First-principles data

Crystal & Symmetry & System & Method & Remark & Result & lab value \\
\hline
V2Ni & Fmmm & +2% biaxial strain in the (010) plane, other dimensions held & r²SCAN & without LO-TO splitting & highest Γ-point phonon frequency 272 cm-1 & - \\
AlBaPtSn$_2$ & No. 44 & - & PBEsol & - & cell volume per atom 24.7 Å³/atom & - \\
Fr3CsAt4 & Im-3m & - & HSE06 & - & calculated energy band gap 3.46 eV & - \\
BaCaIn2Al2Te8 & P422 & -1% biaxial strain in the (001) plane & PET-MAD-S 1.6 (machine-learned potential) & - & energy relative to the unstrained structure 1.154 meV atom⁻¹; ⟨σ$_∥$⟩ (tension positive) -0.527 GPa & - \\
Ru$_6$TiW & No. 123 & - & PBEsol & without LO-TO splitting & highest Γ-point phonon frequency 235 cm-1 & - \\
Au$_2$CaGa$_4$Y & No. 38 & - & PBEsol & - & DOS within ~0.2 eV of E$_F$ 0.234 states/eV per atom; isotropic shear modulus μ (Hill approximation) 53.96 GPa; Young's modulus (Voigt–Reuss–Hill average) 135.0 GPa; Hill-averaged Poisson ratio 0.251; longitudinal sound velocity v$_l$ (polycrystalline) 4.279 km/s; S-wave velocity of the polycrystalline material 2.467 km/s & - \\
Al$_2$AuNiTi$_2$ & No. 187 & - & HISS & - & DOS within ~0.2 eV of E$_F$ 0.532 states/eV per atom & - \\
ordered Zn$_{0.25}$Cd$_{0.75}$S & No. 186 & - & BLYP & doubtful: it includes the strain energy of another functional's geometry & energy of mixing ΔE$_{mix}$ (reference states: CdS and ZnS, both in space group P63mc) 8.142 meV atom⁻¹ & - \\
ordered HgSe$_{0.4}$Te$_{0.6}$ & No. 119 & - & r²SCAN & - & volumetric mass density 7.748 g/cc; mean nearest-neighbour (NN) spacing 2.758 angstrom; cell length a 4.562 angstrom; lattice parameter c 31.79 angstrom; average distance from the Hg site to its 4 nearest neighbors 2.781 angstrom & - \\
Al$_2$B$_3$N$_5$ & No. 44 & P = 9 GPa & r2SCANh & - & calculated smallest valence-to-conduction band gap at the same k-point 4.585 eV & - \\
Ca$_2$O$_3$Sr & No. 164 & - & mBEEF & - & cell volume per atom 15.3 Å³/atom & - \\
LiBC4As4 & P-43m & - & B3LYP & - & B$_0$ 10 GPa & - \\
Ag$_3$Ge$_2$LiO$_6$ & No. 4 & - & PBEsol & - & cell volume per atom 13.3 Å³/atom & - \\
BaMg$_3$O$_4$ & No. 221 & - & HSE06 & - & calculated energy band gap 1.54 eV & - \\
CuIn$_2$Pd$_5$ & No. 139 & - & r²SCAN & - & phonon-limited in-plane resistivity ρ$_{ab}$ at 300 K 10.43 μΩ-cm; c-axis electron-phonon resistivity at 300 K 7.471 μΩ-cm; EPC constant λ 0.167; electron mean free path (EMFP) at 300 K 18.26 nm & - \\
ordered KTlSe$_{0.5}$S$_{1.5}$ & No. 42 & - & PBEsol & - & cell volume per atom 26.3 Å³/atom & - \\
NiRu$_5$ & No. 187 & - & r²SCAN & - & DOS within ~0.2 eV of E$_F$ 0.921 states/eV per atom & - \\
ordered Cd$_{0.125}$Zn$_{0.875}$S$_{0.75}$Se$_{0.25}$ & No. 156 & - & r²SCAN & without LO-TO splitting & highest Γ-point phonon frequency 342 cm-1 & - \\
S$_5$TeZn$_6$ & No. 8 & -1% uniaxial strain parallel to [010] & PET-OMat-S (machine-learned potential) & - & lowest Γ-point phonon frequency excluding acoustic modes (imaginary reported as negative) 43.34 cm-1 & - \\
AlB$_2$N$_3$ & No. 115 & P = 4.5 GPa & MS1 & - & cell volume per atom 7.2 Å³/atom & - \\
Hf2ZrCuN & P4/mmm & - & HSE06 & - & cell volume per atom 16.8 Å³/atom & - \\
AsCsF$_6$K & No. 156 & - & MS-PBEl & - & DOS within ~0.2 eV of E$_F$ 0.523 states/eV per atom & - \\
AsAuSr$_2$ & No. 225 & - & r2SCAN+D3(BJ) & - & ΔE$_f$ -1.13 eV atom⁻¹ & - \\
Zr5TiO6 & P-6 & - & PBEsol & - & cell volume per atom 12.2 Å³/atom & - \\
Ag$_3$AuIn$_2$La$_2$Mg$_2$ & No. 5 & - & r²SCAN & - & ΔE$_f$ -0.43 eV atom⁻¹ & - \\
K$_2$NaSb & No. 216 & - & PET-OMat-S (machine-learned potential) & - & isotropic shear modulus μ (Hill approximation) 6.00 GPa; Young's modulus (Voigt–Reuss–Hill average) 15.92 GPa; C$_{11}$ 21.30 GPa; C$_{12}$ 12.37 GPa; C$_{44}$ 7.32 GPa; Hill-averaged Poisson ratio 0.327 & - \\
GaMg$_2$Si & No. 38 & uniaxial ε_[100] = -2.25%, ε$_⊥$ = 0 & r²SCAN & - & mean nearest-neighbour (NN) spacing 2.562 angstrom; minimum first-shell distance around Ga 2.434 angstrom; maximum first-shell Ga–neighbour separation r$_{max}$ 2.920 angstrom & - \\
ordered LaTa$_{0.5}$Nb$_{0.5}$Se$_4$ & No. 5 & - & r²SCAN & without LO-TO splitting & highest Γ-point phonon frequency 271 cm-1 & - \\
CuGeY & No. 186 & - & HISS & - & C$_{33}$ 63.25 GPa; C$_{44}$ 70.29 GPa; Hill-averaged Poisson ratio 0.236; longitudinal sound velocity v$_l$ (polycrystalline) 4.757 km/s; S-wave velocity of the polycrystalline material 2.795 km/s; θ$_D$^el 345.1 K & - \\
Se & No. 63 & - & optB88-vdW & - & calculated smallest valence-to-conduction band gap at the same k-point 0.713 eV & Se (P3221): smallest direct gap = 1.95 eV (at an unstated temperature) \\
CoFe$_6$Ni$_2$Pd$_3$ & No. 12 & - & r²SCAN & - & Hill-averaged Poisson ratio 0.336; longitudinal sound velocity v$_l$ (polycrystalline) 5.404 km/s; S-wave velocity of the polycrystalline material 2.686 km/s; θ$_D$^el 385.8 K & - \\
AlBaMg & No. 139 & -1% uniaxial strain parallel to [110] & r²SCAN & - & cell length a 4.848 angstrom; lattice parameter c 16.29 angstrom; volumetric mass density 3.274 g/cc; mean nearest-neighbour (NN) spacing 3.133 angstrom; minimum first-shell distance around Ba 3.636 angstrom; maximum first-shell Ba–neighbour separation r$_{max}$ 4.255 angstrom & - \\